First-principles data

With PBEsol, we obtain for Be5MgS2Te4 (P3m1) (+1.5% uniaxial strain along [0001]) (remark: without LO-TO splitting) a highest zone-center phonon of 592 cm⁻¹.
With r2SCAN+D3(BJ), we obtain for SSe2Sr3 (P-3m1) (remark: without LO-TO splitting) a highest zone-center phonon of 240 cm⁻¹.
With PET-MAD-S 1.6 (machine-learned potential), we obtain for RhPSe (P213) (remark: without LO-TO splitting) a highest zone-center phonon of 379 cm⁻¹.
With r2SCAN+rVV10, we obtain for MoSe8W3 (P-6m2) (remark: without LO-TO splitting) a highest zone-center phonon of 334 cm⁻¹.
With PBEsol, we obtain for Br2MgSr (R-3m) (remark: without LO-TO splitting) a highest zone-center phonon of 167 cm⁻¹.
Calculations on tantalum (Ta) (Pm-3n) with r2SCAN (remark: without LO-TO splitting) yield a highest zone-center phonon of 230 cm⁻¹.
Experimentally, PtS2 (P-3m1) has a highest zone-centre phonon of 343 cm⁻¹ (film, Raman). With SevenNet-l3i5+D3(BJ) (machine-learned potential), we obtain for 1T-platinum disulfide (-1.5% biaxial strain in the (10-10) plane) (remark: without LO-TO splitting) a highest zone-center phonon of 307 cm⁻¹.
With HSE06, we obtain for Heusler MnCo2Si (Fm-3m) (-0.5% biaxial strain in the (001) plane) (remark: without LO-TO splitting) a highest zone-center phonon of 320 cm⁻¹.